Calculated properties

With MACE-MPA-0 (machine-learned potential), we obtain for IrV (C2/m) a cell volume per atom of 13.8 Å³/atom. As measured, IrV (P4/mmm) has a volume of 14.00 Å³/atom (diffraction).
With r2SCAN+D4, we obtain for AgAlS4Si (I-4) (ε_biax = -0.5% in the (001) plane) a static dielectric constant κ of 7.3.
With r2SCAN, we obtain for IrRh (P-6m2) an elastic stiffness constant C13 of 224.5 GPa, an elastic stiffness constant C33 of 552.6 GPa, an elastic stiffness constant C44 of 89.28 GPa, a Hill-averaged Poisson ratio of 0.324, a v_L (polycrystal) of 5.382 km s⁻¹ and an aggregate shear-wave velocity V_S of 2.744 km s⁻¹.
Calculations on Mg3Y2O6 (R3m) with GAM yield a mean electronic dielectric constant ε_∞ of 3.430, a mean long-wavelength refractive index of 1.852 and a refractive index difference n_e − n_o of -0.041.
With r2SCAN, we obtain for YCo2Ge2 (I4/mmm) (+1.5% biaxial strain in the (001) plane) (remark: without LO-TO splitting) a highest Γ-point phonon frequency of 293 1/cm.
Calculations on GeMgO4Pb (Pmc2_1) with r2SCAN yield a ΔE_f of -1.42 eV per atom.
Calculations on HfO8TiZr2 (Cmmm) with v2-sregTM yield a theoretical E_g (direct) of 2.750 eV.
With HSE06, we obtain for AlPd2ScSr (I-4m2) a B_0 of 69 GPa.